Simulation summary

We ran HSE06@PBE on α-AlLiO2 (ε_biax = +1% in the (11-20) plane) and found that its calculated smallest direct gap is 8.597 eV. We ran r2SCAN meta-GGA on Ag5NS4Cl2 (Amm2, no. 38) (remark: doubtful) and found that its hole mass (harmonic mean over directions) is 0.837 m_e. When NaSbTe2 (R-3m) is calculated with PBE+D3(BJ), the hole mass (harmonic mean over directions) is 0.494 m_e. We ran DFT (PBEsol) on CuLi2CsS2 (P-6m2, no. 187) and found that its formation energy is -0.16 eV per atom. We ran r2SCAN meta-GGA on Ni2TiSb (P63/mmc, no. 194) (remark: doubtful: it includes the strain energy of another functional's geometry) and found that its formation energy is -0.43 eV per atom. We ran MEAM (force field) on L12 Pt3Cu (+2.4% shear deformation between [110] and [001]) and found that its energy relative to the unstrained cell is 1.836 meV/atom and its shear stress is 1.706 GPa. When a 2D slab of Sn2GeZnO4 is calculated with DFT (PBEsol) (remark: doubtful), the ionization energy is 4.94 eV. We ran DFT (PBE) on Ti2CaBaO6 (P4/mmm, no. 123) (-1.6% uniaxial strain parallel to [110]) and found that its electron effective mass is 0.60 electron masses. We ran GLLB-SC on Ga2TeSe (P-3m1) (-2% biaxial strain in the (0001) plane) and found that its calculated smallest direct gap is 1.383 eV. Experimentally, GaTe0.5Se0.5 (alloy, monoclinic, C2/m) has a band gap of 1.8 eV (nanostructure, photoluminescence). When SnMoTe4 (P3m1, no. 156) is calculated with rVV10, the volume is 29.9 Å³ per atom. We ran PET-OMAD-S (machine-learned potential) on Ge3Sn3N8 (R3, no. 146) (remark: without LO-TO splitting) and found that its highest zone-center phonon is 789 cm⁻¹. When beta-MnO2 (+2% uniaxial strain parallel to [001]) is calculated with DFT (PBEsol), the magnetic moment is 0.00 μB per atom. When NiWP2 (P-3m1, no. 164) is calculated with DFT (PBEsol), the density of states within about 0.2 eV of the Fermi level is 0.241 states/eV per atom. We ran rVV10 on AlBN2 (P-3m1, no. 164) and found that its formation energy is -0.52 eV per atom. We ran LAK on AlScY2O6 (Fm-3m, no. 225) and found that its calculated smallest direct gap is 3.125 eV. We ran DFT (PBE) on WMoO6 (P4mm, no. 99) and found that its lattice constant a is 5.314 Å, its density is 5.382 g/cm³ and its mean distance to the nearest neighbour is 1.815 Å. When TaSiC2 (P3m1, no. 156) is calculated with r2SCAN meta-GGA, the density of states within about 0.2 eV of the Fermi level is 0.179 states/eV per atom. We ran PET-OMat-S (machine-learned potential) on WTiPS (P-6m2, no. 187) and found that its elastic constant C11 is 148.1 GPa, its elastic constant C12 is 174.3 GPa, its elastic constant C13 is 100.9 GPa, its elastic constant C33 is 198.9 GPa and its elastic constant C44 is 64.75 GPa. When Mg2SnSiO6 (R3) is calculated with DFT (PBEsol), the density is 4.835 g/cm³, the mean distance to the nearest neighbour is 1.881 Å, the lattice constant a is 5.042 Å, the lattice constant c is 13.64 Å and the mean distance from the Sn site to its 6 nearest neighbours is 2.070 Å. When ZnMgO2 (P3m1, no. 156) is calculated with GW (G0W0@PBE), the calculated band gap is 3.27 eV. When ZnMgO2 (alloy, P63mc) is measured, the band gap is 4.5 eV (film). When Li5TaO5 (C2/m) (-1.6% uniaxial strain along [100]) is calculated with DFT (PBE), the electron effective mass is 0.96 electron masses. When glaserite-type NaK3Se2O8 (P-3m1, no. 164) (-3% uniaxial strain parallel to [1-100]) is calculated with r2SCAN meta-GGA, the lattice constant a is 5.725 Å, the lattice constant c is 7.507 Å, the density is 3.256 g/cm³, the mean distance to the nearest neighbour is 1.909 Å, the shortest distance from Na to its first shell of neighbours is 2.288 Å and the longest distance from Na to its first shell of neighbours is 2.367 Å. Measurements on unstrained NaK3Se2O8 (P-3m1) find a = 5.906, c = 7.552 Å (diffraction). When Hf3Ti3C4Si2 (P3m1, no. 156) is calculated with DFT (PBEsol), the density of states within about 0.4 eV of the Fermi level is 0.282 states/eV per atom. We ran MACE-MPA-0 (machine-learned potential) on LiAg2Sn (P42/mmc) and found that its bulk modulus is 53 GPa.